Calculated properties

AuIn2Ga (R3m, No. 160) / r²SCAN / volume 23.4 Å³ per atom
CsS (P-6m2, No. 187) / PET-MAD-S 1.6 (machine-learned potential) / volume 38.8 Å³ per atom [expt.: CsS (Immm): volume = 43.97 Å³/atom (diffraction)]